{"compound": "Ac4SbS3", "space_group": "R-3m", "method": "r²SCAN", "net spin moment [μB/atom]": 0.0}
{"compound": "TeO2", "space_group": "Pbcn", "experiment": "TeO2 (P41212): volume = 14.66 Å³/atom (diffraction)", "method": "HSE06+D3", "V/N [Å3/atom]": 16}
{"compound": "La6Al16Sn16Sb21", "space_group": "P-3m1", "system": "gap: HSE06, wavelength: 365, period: 100, width: 30, height: 150", "method": "Meep, on r2SCAN", "wire-grid polarizer extinction ratio at 365 nm [dB]": 54.1, "pass-axis transmittance of the wire grid at 365 nm [%]": 59}
{"compound": "CaPd2In", "space_group": "Fm-3m", "method": "r²SCAN", "calculated density [g/cm^3]": 8.03, "ΔE vs. competing phases [meV/atom]": 46, "cohesive energy Ec [eV/atom]": 3.86, "DOS at the Fermi level [per eV per atom]": 0.46}